According to DFT (r2SCAN), rhombohedral YNiAl4Si2 in R-3m has a volume per atom of 18.1 Å³/atom.
According to r2SCAN+D3(BJ), 4H-SnS2 (+2% uniaxial strain along [11-20]) has a volume per atom of 23.2 Å³/atom.
At the SevenNet-l3i5 (machine-learned potential) level, monoclinic ordered Ru3Al2.5Ga1.5 in Pm shows a volume per atom of 15.2 Å³/atom.
According to hybrid DFT (HSE06), tetragonal HfZrTi6Mn4 in I4/mmm (at 20 GPa) has a volume per atom of 13.7 Å³/atom.
At the DFT (r2SCAN) level, MgV2O4 in Cmcm (spins alternating (010) planes) shows a volume per atom of 9.5 Å³/atom. As measured, MgV2O4 (Fd-3m) has a volume of 10.66 Å³/atom (diffraction).
At the SevenNet-l3i5 (machine-learned potential) level, monoclinic Sr2CuWO6 in C2/m shows a volume per atom of 13.2 Å³/atom. Experimentally, Sr2CuWO6 (I4/m) has a volume of 12.40 Å³/atom (diffraction).
At the DFT (r2SCAN) level, orthorhombic Co5AgAl6 in Cmmm shows a volume per atom of 12.2 Å³/atom.
At the DFT (r2SCAN) level, trigonal SrCaNI in P-3m1 shows a volume per atom of 24.9 Å³/atom.
According to hybrid DFT (HSE06), gupeiite (Fe3Si) (+2.4% uniaxial strain along [001]) (remark: doubtful) has a volume per atom of 11.7 Å³/atom. When unstrained Fe3Si (Fm-3m) is measured, the volume is 11.34 Å³/atom (diffraction).
According to r2SCAN+rVV10+SOC, monoclinic AgC5N6H3 in P21/c has a volume per atom of 10.2 Å³/atom. When it is measured, the volume is 10.72 Å³/atom (273 K, diffraction).
At the hybrid DFT (HSE06) level, hexagonal K2Cu in P6/mmm shows a volume per atom of 39.9 Å³/atom.
At the MACE-MPA-0 (machine-learned potential) level, tetragonal FePdTi2 in P4/mmm shows a volume per atom of 14.4 Å³/atom.
According to PET-MAD-S 1.6 (machine-learned potential), tetragonal Cd3ZnS3Se in P4/mmm has a volume per atom of 20.0 Å³/atom.
At the DFT-PBEsol level, monoclinic Ti2RuFeO6 in Cm shows a volume per atom of 14.0 Å³/atom.
At the DFT (r2SCAN) level, trigonal In2Al4N3As3 in P3m1 shows a volume per atom of 17.8 Å³/atom.
At the r2SCAN+SOC level, tetragonal Ag2AlH5 in P4/mmm shows a volume per atom of 10.8 Å³/atom.
According to DFT-PBEsol, HfTiN2 in Pmmn has a volume per atom of 10.4 Å³/atom.
At the DFT (LDA) level, rhombohedral Li2PdBr6 in R-3 shows a volume per atom of 22.6 Å³/atom.
According to DFT (r2SCAN), BeZn3Se4 in P-43m has a volume per atom of 21.3 Å³/atom.
According to DFT (r2SCAN), triclinic Cd3P2O8 in P-1 has a volume per atom of 13.2 Å³/atom. In experiments on Cd3P2O8 (Cmce), the volume is 12.59 Å³/atom (diffraction).
At the DFT (r2SCAN) level, orthorhombic Rb2Ag2HfSe4 in C222 shows a volume per atom of 30.3 Å³/atom.
According to DFT-PBEsol, orthorhombic AgTlMnTe2 in F222 (at 0.5 GPa) has a volume per atom of 26.3 Å³/atom.
According to GFN1-xTB (tight binding), MoNbS4 in Amm2 (remark: doubtful: it relaxed to a cell whose proportions differ from the given one's by over 8%) has a volume per atom of 17.0 Å³/atom.
According to PET-MAD-S 1.6 (machine-learned potential), orthorhombic Ag12Sn3Au in Fmm2 has a volume per atom of 18.5 Å³/atom.